DFT results

layered perovskite Sr2RuO4 [I4/mmm] was studied in optB86b-vdW, where its isotropic shear modulus equals 66.3 GPa, its Young's modulus of a randomly oriented polycrystal equals 173 GPa, its ν_iso equals 0.303, its c11 equals 248 GPa, its c12 equals 143 GPa and its c13 equals 73.3 GPa. Experimentally, Sr2RuO4 (I4/mmm) has a shear modulus of 66.79 GPa (single crystal, 295 K), a C11 of 232 GPa (single crystal, 300 K, resonant ultrasound spectroscopy), a C12 of 128 GPa (single crystal, 4 K, pulse-echo ultrasound) and a C13 of 71 GPa (300 K, resonant ultrasound spectroscopy). WLi2O4-I was studied in r²SCAN+D4, where its a-axis lattice constant equals 14.338 Å and its unit cell dimension c equals 9.573 Å. In experiments on it, a = 14.361, c = 9.602 Å (diffraction). Within PBE+D3, monoclinic Hg3Bi2S2Cl8 [C2/m] is found to have an E_f of -0.83 eV/atom. Within HSEsol, Tm2S3 [Ia-3] (remark: 4f levels left out) is found to have a calculated min. direct gap of 3.03 eV. helvine (Mn4Be3Si3O12S) was studied in rev-vdW-DF2, where its bulk modulus B0 equals 115 GPa. In experiments on it, the bulk modulus is 111 GPa (helvite, single crystal, single-crystal compression). Within r²SCAN+D3, Ni2VGa [Fm-3m] is found to have a local spin moment on Ni of 0.00 μB and a local spin moment on V of 0.00 μB. monoclinic AlCl3 [C2/m] was studied in r²SCAN-L, where its a-axis lattice constant equals 5.939 Å, its lattice parameter b equals 10.281 Å, its unit cell dimension c equals 6.281 Å and its unit-cell angle β equals 107.78 deg. In experiments on AlCl3 (C2/m), a = 5.914, b = 10.234, c = 6.148 Å (diffraction structure refinement, on the paper's own axes). B1 BaO was studied in revPBE, where its electronic contribution to the dielectric constant equals 4.13. Measurements on it find an electronic permittivity of 3.9 (square of refractive index). Within r²SCAN+D4, monoclinic Hg3Se2Br2 [C2/m] is found to have a volume of 29.4 A^3/atom. Experiment gives it a volume of 28.79 Å³/atom (diffraction). Within HSE06+D3, AlB2-type MgB2 [P6/mmm] is found to have an a-axis lattice constant of 3.041 Å and a unit cell dimension c of 3.433 Å. In experiments on it, a = 3.086, c = 3.521 Å (hexagonal). Within DFT-r2SCAN, alpha-TaBiO4 is found to have a cohesion energy of 5.99 eV/atom. monoclinic WZnO4 [P2/c] was studied in vdW-DF-cx, where its bulk modulus B0 equals 155 GPa. In the lab, it shows a bulk modulus of 145 GPa (wolframite). Within PBE0, chalcopyrite AgFeSe2 [I-42d] (on the r2SCAN structure) is found to have a calculated band gap of 2.38 eV. As measured, it has a band gap of 0.23 eV (chalcopyrite). defect chalcopyrite Ga2ZnSe4 (structure from r2SCAN relaxation) was studied in DD-r²SCANH with spin-orbit coupling, where its calculated min. direct gap equals 2.73 eV. In experiments on Ga2ZnSe4 (I-4), the band gap is 2.47 eV (powder, 295 K, diffuse reflectance). Within DFT (LDA), orthorhombic CeSi [Pnma] is found to have an a-axis lattice constant of 8.116 Å, a lattice parameter b of 3.795 Å and a unit cell dimension c of 5.655 Å. In experiments on CeSi (Pnma), a = 8.3, b = 3.955, c = 5.952 Å (diffraction, on the paper's own axes). Within DFT (LDA), hexagonal Laves phase Os2Y is found to have a volume of 17.2 A^3/atom.